Simulation summary

Q: What does HSE06 give for Cd$_{2}$HfZrN$_{4}$ (P2/m, #10)?
A: The theoretical minimum direct band gap is 3.220 eV, the shear modulus (VRH average) is 74.37 GPa, the E$_{Hill}$ is 197.7 GPa, the Poisson's ratio (Voigt–Reuss–Hill average) is 0.329, the longitudinal sound speed in the polycrystalline material is 5.697 km s⁻¹ and the aggregate shear-wave velocity V$_{S}$ is 2.875 km s⁻¹.

Q: What does HSE06 give for PbZrF$_{6}$ (Cmme, #67)?
A: The theoretical minimum direct band gap is 6.614 eV and the median optical transition energy is 10.62 eV.

Task: estimate the RS-DDH result for Li$_{2}$ZnBr$_{2}$I$_{2}$ (P1, #1).
Answer: theoretical minimum direct band gap 5.662 eV

Task: estimate the HSE06+D3(BJ) result for C$_{26}$H$_{26}$Br$_{2}$N$_{2}$Se$_{3}$ (P$\bar{1}$, #2) (remark: doubtful: the cell isn't fully relaxed).
Answer: theoretical minimum direct band gap 1.560 eV

Task: estimate the DD-r²SCANH result for SrBi2TiO6 (R3).
Answer: theoretical minimum direct band gap 4.409 eV

Experiment gives Na2ZnSnS4 (tetragonal, I-4) a band gap of 3.1 eV.
Task: estimate the PBEsol result for Na$_{2}$ZnSnS$_{4}$ (I$\bar{4}$2m, #121).
Answer: theoretical minimum direct band gap 1.426 eV

Task: estimate the sX-LDA result for CsKLaBiS$_{4}$ (P2/m, #10).
Answer: theoretical minimum direct band gap 2.494 eV

As measured, unstrained Sb2SeTe2 (R-3m) has a band gap of 0.34 eV (296 K, optical transmission).
Q: What does HSE06+D3 give for tetradymite-type Sb2SeTe2 (R-3m) (+1.8% shear strain between [1-100] and [0001])?
A: The theoretical minimum direct band gap is 0.268 eV, the ΔE vs. the undeformed cell is 0.481 meV atom⁻¹ and the tangential stress is 0.273 GPa.

Q: What does HSEsol give for C$_{8}$H$_{10}$ (Pbca, #61) ((100)-plane biaxial strain: -3%)?
A: The theoretical minimum direct band gap is 7.041 eV.

Q: What does DSH give for Si2H4O2SSe (Pc) (on the lattice of Ge2H4O2SSe)?
A: The theoretical minimum direct band gap is 5.747 eV.

Q: What does PBEsol give for CsAuSe$_{2}$ (P4/mbm, #127) (pressurized to 1.5 GPa)?
A: The theoretical minimum direct band gap is 1.189 eV.

Q: What does r2SCAN give for Ba$_{2}$CuInO$_{3}$S (P4/nmm, #129) ([110], [001] shear strain component = +4.5%) (remark: doubtful: the cells may differ in a second way, such as a distortion that only some of them made, so their differences needn't come from the stated change)?
A: The theoretical minimum direct band gap is 0.882 eV.

Task: estimate the rSCAN result for PtN2O2 (R-3m).
Answer: theoretical minimum direct band gap 2.552 eV

Measurements on CuCNS (rhombohedral beta-CuCNS, R3m) find a smallest direct gap of 3.84 eV (film, UV-vis absorption).
Task: estimate the PBEsol+D3(BJ) result for CuCNS (P6$_{3}$mc, #186) ([0001], [11$\bar{2}$0] shear strain component = +2.25%).
Answer: theoretical minimum direct band gap 2.526 eV

Task: estimate the HSE06 result for K$_{4}$NaLiB$_{2}$P$_{4}$ (Cm, #8).
Answer: theoretical minimum direct band gap 2.648 eV and median optical transition energy 5.067 eV

Q: What does r2SCAN give for ScInSi2O7 (Imma) (-3% biaxial strain in the (001) plane, other dimensions held)?
A: The theoretical minimum direct band gap is 4.274 eV.

Task: estimate the LDA result for C$_{2}$H$_{6}$IBi (Pbca, #61).
Answer: theoretical minimum direct band gap 2.609 eV

Task: estimate the HSE06 result for In3Ga2As3Sb2 (I-4m2) (-2.4% uniaxial strain along [100], other dimensions held).
Answer: theoretical minimum direct band gap 0.254 eV

Q: What does optPBE-vdW give for LaTaO$_{4}$ (Cmc2$_{1}$, #36)?
A: The theoretical minimum direct band gap is 3.497 eV.

Q: What does HSE06@PBE give for BaAl2ZrO6 (P4/mmm)?
A: The theoretical minimum direct band gap is 4.061 eV.

Task: estimate the HSE06 result for SnC$_{9}$Si$_{2}$ (P$\bar{4}$m2, #115) ([110] axis strained by +3.6%, remaining dimensions unchanged).
Answer: theoretical minimum direct band gap 0.904 eV

Q: What does HSE06 give for LaAgO$_{2}$ (P6$_{3}$/mmc, #194) (in the GdAgO$_{2}$ lattice)?
A: The theoretical minimum direct band gap is 4.214 eV.

Task: estimate the HSE06 result for PdSiS (Pca2$_{1}$, #29).
Answer: theoretical minimum direct band gap 1.267 eV

Measurements on BaIn2O4 (monoclinic, P21/c) find a band gap of 2.8 eV (powder, diffuse reflectance).
Task: estimate the HSE06+D3 result for BaIn$_{2}$O$_{4}$ (R$\bar{3}$m, #166) (remark: doubtful: two programs disagree under rev-vdW-DF2).
Answer: theoretical minimum direct band gap 2.719 eV